Cu2CrS4 (I-42m) / r²SCAN+rVV10 / calculated direct band gap: 0.726 eV
LiYCl4 (#12) / HSE06+D3 / theoretical density: 2.550 g/cc / average nearest-neighbor distance: 2.610 Å / length of lattice vector a: 13.72 Å / unit cell dimension b: 3.912 Å / lattice constant c: 6.603 Å / β angle of the conventional unit cell: 119.1 °
Rh2Ni3 (#71), -0.5% biaxial strain in the (100) plane / SevenNet-l3i5 (machine-learned potential) / lowest optical phonon frequency at Γ (imaginary shown as negative): 90.80 cm-1
MgCd4Te5 (#160), +0.75% uniaxial strain along [1-100] / SG4 / elastic strain energy: 0.184 meV atom⁻¹ / tension-positive uniaxial stress: 0.280 GPa
Fr3CsPt2H4 (#38), +3% biaxial strain in the (100) plane / HSE06 (remark: without LO-TO splitting) / ω_max(Γ): 1930 cm-1
KZnP (#187) / PBEsol / average volume per atom: 23.6 Å³ per atom; vs experiment: KZnP (P63/mmc): volume = 24.48 Å³/atom (diffraction)
LiIBr2 (#194), -2% uniaxial strain along [1-100] / r²SCAN / length of lattice vector a: 4.169 Å / lattice constant c: 16.34 Å / theoretical density: 3.910 g/cc / average nearest-neighbor distance: 2.732 Å / shortest Br–neighbor distance in the first coordination shell: 2.725 Å / maximum first-shell bond length around bromine: 2.794 Å
V2CN (#156) / PBEsol / average DOS within approximately ±0.4 eV of the Fermi level: 0.665 states/eV per atom / Voigt–Reuss–Hill shear modulus: 194.4 GPa / Young's modulus E in the Hill approximation: 487.9 GPa / elastic modulus C11: 582.8 GPa / elastic modulus C12: 182.9 GPa / elastic modulus C13: 226.3 GPa
CaMgAgY (#216), +3.6% uniaxial strain along [110], other dimensions held / HSE06 / average DOS within approximately ±0.2 eV of the Fermi level: 0.656 states/eV per atom / mean carrier speed at the Fermi energy: 5.478 10⁵ m/s / elastic strain energy: 7.362 meV atom⁻¹ / tension-positive uniaxial stress: 2.393 GPa
In4Ga3AlAs8 (P-4m2) / TPSS / calculated direct band gap: 0.191 eV
SrS3 (Aea2), on the lattice of BaS3 / PET-OMat-S+D3(BJ) (machine-learned potential) (remark: without LO-TO splitting) / ω_max(Γ): 455 cm-1
LiRuCl6 (#148) / r²SCAN (remark: not the ground state) / largest on-site spin moment: 1.851 μ_B
PbSn3Te4 (#65) / LDA / calculated band gap: 0.00 eV
BaScCuTe3 (#63) / vdW-DF2 (remark: doubtful: it includes the strain energy of another functional's geometry) / E_form: -1.15 eV atom⁻¹
Ir4P4Te3S (#146), +1.5% biaxial strain in the (0001) plane / HISS / calculated band gap: 2.13 eV
Cu2GeS3 (Imm2), +1.2% uniaxial strain along [001] / LDA / average volume per atom: 17.5 Å³ per atom